DFT results

formula  space group  case  functional  remark  result  experiment
PtFe3B2  Fmm2, #42  using the Fe3NiB2 cell parameters  GGA-PBEsol  -  density of states within about 0.2 eV of the Fermi energy 0.758 states/eV per atom; near-E_F spin polarization -27.19 %; highest spin magnetic moment among all atomic sites 1.772 μ_B  -
W4TaZrN6  P3m1, #156  -  r²SCAN  -  density of states within about 0.4 eV of the Fermi energy 0.407 states/eV per atom  -
Tm6Ni2Sb  Immm  -  GGA-PBE  -  E_f -0.46 eV/atom  -
AlSiGeTaO8  I-4m2, #119  biaxially strained by +1% in the (001) plane  LDA  doubtful  directional harmonic mean hole mass ⟨1/m_h*⟩⁻¹ 1.413 m₀  -
SnSSe  -  sheet  GGA-PBEsol  doubtful  valence band maximum below the vacuum level 5.57 eV  -
TiS2  P-3m1, #164  [1-100] axis strained uniaxially by +2.4%  PBE+D3(BJ)  -  ⟨v_F⟩ 3.107 10⁵ m/s; strain-induced change in total energy 4.266 meV per atom; σ_uniaxial (tensile > 0) 3.163 GPa  -
CuCl  I41/amd, #141  [100] axis strained uniaxially by +1.6%  GGA-PBE  -  atomic volume 23.5 Å³/atom  unstrained CuCl (P63mc): volume = 21.25 Å³/atom (diffraction)
Mo2SSe3  -  sheet, -3% uniaxial strain along a shortest lattice vector  LAK  doubtful  valence band maximum below the vacuum level 5.36 eV  -
HfRu2IrO8  Pmmm  +4.5% biaxial strain in the (100) plane  r²SCAN  -  density of states within about 0.4 eV of the Fermi energy 0.632 states/eV per atom  -
Ga2Al6P7N  Cm, #8  under +3% shear between [001] and [010]  PW91  doubtful: it includes the strain energy of another functional's geometry  strain-induced change in total energy 2.256 meV per atom  -
CuInBr4  P3m1  -  LDA  -  E_f -0.70 eV/atom  -
Mn2Sb2Te5  P-3m1  -  PBE+D3(BJ)  -  E_f -0.13 eV/atom  -
VTa2C3  Immm, #71  biaxially strained by +1.2% in the (100) plane  PET-MAD-S 1.6 (machine-learned potential)  -  strain-induced change in total energy 4.687 meV per atom; average in-plane stress (tensile positive) 5.884 GPa  -
B3AlP2Sb2  Amm2, #38  under +5.4% shear between [100] and [010]  PET-OMAD-S (machine-learned potential)  -  strain-induced change in total energy 6.130 meV per atom; shearing stress (τ) 2.200 GPa  -
TaGe  P63/mmc  -  LDA  -  atomic volume 21.2 Å³/atom  -
ScPS2Te2  C2, #5  using the AlPS2Te2 cell parameters  PBE+D3(BJ)  -  calculated smallest valence-to-conduction band gap at the same k-point 0.910 eV  -